crystal & space group & case & functional & remark & result & expt. \\
\hline
CaSiTeO6 & P312 & - & PET-MAD-S 1.6 (machine-learned potential) & - & G$_{VRH}$ 69.29 GPa; E$_{Hill}$ 175.6 GPa; elastic constant C$_{11}$ 315.5 GPa; elastic constant C$_{12}$ 124.6 GPa; elastic constant C$_{13}$ 57.08 GPa; elastic constant C$_{33}$ 141.2 GPa & - \\
Hg$_{5}$Mg$_{2}$Te$_{7}$ & R3m, No. 160 & - & PBEsol & - & G$_{VRH}$ 13.14 GPa; E$_{Hill}$ 35.53 GPa; elastic constant C$_{11}$ 62.43 GPa; elastic constant C$_{12}$ 32.11 GPa; elastic constant C$_{13}$ 26.94 GPa; elastic constant C$_{33}$ 64.02 GPa & - \\
C$_{4}$SiTa$_{2}$W & P3m1, No. 156 & - & MACE-MPA-0 (machine-learned potential) & - & G$_{VRH}$ 53.50 GPa; E$_{Hill}$ 147.1 GPa; elastic constant C$_{11}$ 271.5 GPa; elastic constant C$_{12}$ 144.9 GPa; elastic constant C$_{13}$ 162.7 GPa; elastic constant C$_{33}$ 285.4 GPa & - \\
Al$_{5}$GaN$_{5}$P & P3m1, No. 156 & - & MACE-MPA-0 (machine-learned potential) & - & G$_{VRH}$ 77.27 GPa; E$_{Hill}$ 197.8 GPa; elastic constant C$_{11}$ 257.6 GPa; elastic constant C$_{12}$ 99.14 GPa; elastic constant C$_{13}$ 93.08 GPa; elastic constant C$_{33}$ 263.5 GPa & - \\
InNi$_{2}$Ta & Fm$\bar{3}$m, No. 225 & - & MACE-MPA-0 (machine-learned potential) & - & G$_{VRH}$ 56.46 GPa; E$_{Hill}$ 152.8 GPa; elastic constant C$_{11}$ 206.9 GPa; elastic constant C$_{12}$ 156.9 GPa; elastic constant C$_{44}$ 96.46 GPa; Poisson's ratio ν$_{H}$ in the Hill approximation 0.353 & - \\
GeMg$_{4}$O$_{8}$Si & F$\bar{4}$3m, No. 216 & - & MACE-MPA-0 (machine-learned potential) & - & G$_{VRH}$ 101.0 GPa; E$_{Hill}$ 249.7 GPa; elastic constant C$_{11}$ 271.9 GPa; elastic constant C$_{12}$ 100.8 GPa; elastic constant C$_{44}$ 112.8 GPa; Poisson's ratio ν$_{H}$ in the Hill approximation 0.236 & - \\
pyrite-type RuS2 & Pa-3 & at 6 GPa & PET-OMAD-S (machine-learned potential) & - & G$_{VRH}$ 128.2 GPa; E$_{Hill}$ 319.6 GPa; elastic constant C$_{11}$ 453.3 GPa; elastic constant C$_{12}$ 88.65 GPa; elastic constant C$_{44}$ 101.0 GPa; Poisson's ratio ν$_{H}$ in the Hill approximation 0.247 & - \\
β-lutetium pyrosilicate & - & - & r2SCAN & - & G$_{VRH}$ 67.83 GPa; E$_{Hill}$ 178.1 GPa; highest Γ-point phonon frequency of the simulation cell 1114 1/cm; Poisson's ratio ν$_{H}$ in the Hill approximation 0.313; isotropic aggregate V$_{P}$ 6.334 km s⁻¹; S-wave velocity of the polycrystalline material 3.307 km s⁻¹ & Young's modulus = 198 GPa (beta (type C), ceramic, 300 K, nanoindentation) \\
BeS$_{4}$Zn$_{3}$ & P$\bar{4}$m2, No. 115 & - & MACE-MPA-0+D3(BJ) (machine-learned potential) & - & G$_{VRH}$ 37.83 GPa; E$_{Hill}$ 98.90 GPa; elastic constant C$_{11}$ 148.2 GPa; elastic constant C$_{12}$ 33.84 GPa; elastic constant C$_{13}$ 71.55 GPa; elastic constant C$_{33}$ 118.9 GPa & - \\
BiCd$_{4}$P$_{2}$Rb & R$\bar{3}$m, No. 166 & - & MACE-MPA-0 (machine-learned potential) & - & G$_{VRH}$ 14.61 GPa; E$_{Hill}$ 38.25 GPa; elastic constant C$_{11}$ 61.19 GPa; elastic constant C$_{12}$ 29.15 GPa; elastic constant C$_{13}$ 21.15 GPa; elastic constant C$_{33}$ 42.96 GPa & - \\
Lu$_{3}$S$_{8}$Sc & P1, No. 1 & - & MACE-MPA-0 (machine-learned potential) & - & G$_{VRH}$ 30.61 GPa; E$_{Hill}$ 81.07 GPa; Poisson's ratio ν$_{H}$ in the Hill approximation 0.324; isotropic aggregate V$_{P}$ 4.694 km s⁻¹; S-wave velocity of the polycrystalline material 2.394 km s⁻¹; elastic-constant Debye temperature T$_{D}$ 287.6 K & - \\
CuNi$_{4}$Ta & F$\bar{4}$3m, No. 216 & - & MACE-MPA-0 (machine-learned potential) & - & G$_{VRH}$ 102.7 GPa; E$_{Hill}$ 267.5 GPa; elastic constant C$_{11}$ 335.0 GPa; elastic constant C$_{12}$ 169.8 GPa; elastic constant C$_{44}$ 118.9 GPa; Poisson's ratio ν$_{H}$ in the Hill approximation 0.302 & - \\
Cs2MgCdBr6 & Fm-3m & - & PBEsol & - & G$_{VRH}$ 15.23 GPa; E$_{Hill}$ 38.87 GPa; elastic constant C$_{11}$ 53.13 GPa; elastic constant C$_{12}$ 16.89 GPa; elastic constant C$_{44}$ 13.56 GPa & - \\
AsBGaN & P$\bar{6}$m2, No. 187 & - & PET-OMAD-S+D3(BJ) (machine-learned potential) & doubtful: it relaxed to a cell whose proportions differ from the given one's by over 8% & G$_{VRH}$ 34.96 GPa; E$_{Hill}$ 91.54 GPa; elastic constant C$_{11}$ 375.3 GPa; elastic constant C$_{12}$ 152.7 GPa; elastic constant C$_{13}$ 5.07 GPa; elastic constant C$_{33}$ 40.02 GPa & - \\
Zr2TiNi & P4/mmm & - & PET-OMAD-S (machine-learned potential) & - & G$_{VRH}$ 33.63 GPa; E$_{Hill}$ 91.46 GPa; elastic constant C$_{11}$ 155.4 GPa; elastic constant C$_{12}$ 89.89 GPa; elastic constant C$_{13}$ 94.37 GPa; elastic constant C$_{33}$ 119.0 GPa & - \\
BaSrNb4O12 & P2/m & - & PBEsol & - & G$_{VRH}$ 55.26 GPa; E$_{Hill}$ 144.4 GPa; highest Γ-point phonon frequency of the simulation cell 830.2 1/cm; Poisson's ratio ν$_{H}$ in the Hill approximation 0.306; isotropic aggregate V$_{P}$ 6.043 km s⁻¹; S-wave velocity of the polycrystalline material 3.194 km s⁻¹ & - \\
NbTi & Fd$\bar{3}$m, No. 227 & - & PET-OMAD-S (machine-learned potential) & - & G$_{VRH}$ 11.05 GPa; E$_{Hill}$ 32.17 GPa; elastic constant C$_{11}$ 140.0 GPa; elastic constant C$_{12}$ 111.3 GPa; elastic constant C$_{44}$ 9.26 GPa; Poisson's ratio ν$_{H}$ in the Hill approximation 0.456 & Ti0.5Nb0.5 (alloy, β, Im-3m): Young's modulus = 85 GPa (polycrystal, annealed 800 C, water quenched) \\
BeO (beryllium oxide) & Pm$\bar{3}$n, No. 223 & - & LDA & - & G$_{VRH}$ 94.16 GPa; E$_{Hill}$ 241.5 GPa; elastic constant C$_{11}$ 408.8 GPa; elastic constant C$_{12}$ 72.98 GPa; elastic constant C$_{44}$ 62.61 GPa & BeO (P63mc): shear modulus = 161.8 GPa (polycrystal, 298 K), Young's modulus = 300 GPa (ceramic of density 2.80) \\
HfMgN$_{4}$Sc$_{2}$ & P2/m, No. 10 & - & PET-OMAD-S (machine-learned potential) & - & G$_{VRH}$ 161.0 GPa; E$_{Hill}$ 379.8 GPa; Poisson's ratio ν$_{H}$ in the Hill approximation 0.179; isotropic aggregate V$_{P}$ 7.932 km s⁻¹; S-wave velocity of the polycrystalline material 4.958 km s⁻¹; elastic-constant Debye temperature T$_{D}$ 730.0 K & - \\
Ag$_{2}$Mg$_{3}$Rh & P4/mmm, No. 123 & - & PET-OMAD-S (machine-learned potential) & - & G$_{VRH}$ 36.83 GPa; E$_{Hill}$ 95.60 GPa; elastic constant C$_{11}$ 118.5 GPa; elastic constant C$_{12}$ 61.71 GPa; elastic constant C$_{13}$ 66.94 GPa; elastic constant C$_{33}$ 88.46 GPa & - \\
N$_{4}$V$_{3}$W & Cmm2, No. 35 & - & PET-OMat-S (machine-learned potential) & - & G$_{VRH}$ 236.3 GPa; E$_{Hill}$ 579.7 GPa; Poisson's ratio ν$_{H}$ in the Hill approximation 0.227; isotropic aggregate V$_{P}$ 8.618 km s⁻¹; S-wave velocity of the polycrystalline material 5.125 km s⁻¹; elastic-constant Debye temperature T$_{D}$ 810.4 K & - \\
HgSe$_{2}$Zn & P3m1, No. 156 & - & PET-OMAD-S (machine-learned potential) & - & G$_{VRH}$ 18.94 GPa; E$_{Hill}$ 50.94 GPa; elastic constant C$_{11}$ 76.31 GPa; elastic constant C$_{12}$ 42.81 GPa; elastic constant C$_{13}$ 38.81 GPa; elastic constant C$_{33}$ 102.4 GPa & - \\
Mg2HgZnTe4 & I-42m & - & MACE-MPA-0 (machine-learned potential) & - & G$_{VRH}$ 14.44 GPa; E$_{Hill}$ 38.33 GPa; elastic constant C$_{11}$ 48.97 GPa; elastic constant C$_{12}$ 30.60 GPa; elastic constant C$_{13}$ 31.12 GPa; elastic constant C$_{33}$ 48.56 GPa & - \\
Co$_{5}$V & Cmmm, No. 65 & - & MACE-MPA-0 (machine-learned potential) & - & G$_{VRH}$ 110.8 GPa; E$_{Hill}$ 283.7 GPa; Poisson's ratio ν$_{H}$ in the Hill approximation 0.280; isotropic aggregate V$_{P}$ 6.451 km s⁻¹; S-wave velocity of the polycrystalline material 3.566 km s⁻¹; elastic-constant Debye temperature T$_{D}$ 532.3 K & - \\